Calculated properties

Task: estimate the r2SCAN+D3(BJ) result for MgGa2GeO6 in R3.
Answer: static εr 12.0

Q: What does optB88-vdW give for FeSn2 in P4/mmm?
A: The volume is 21.3 Å^3/atom.
In the lab, FeSn2 (I4/mcm) shows a volume of 18.97 Å³/atom (diffraction).

Q: What does r2SCAN+rVV10 give for Ba2Ag5BiSe5S in Cm?
A: The formation energy per atom is -0.86 eV per atom.

Q: What does HSE give for ZrZn2Ga in Fm-3m?
A: The DOS near EF (about ±0.2 eV) is 0.542 states/eV per atom and the avg. Fermi velocity vF is 6.767 10⁵ m/s.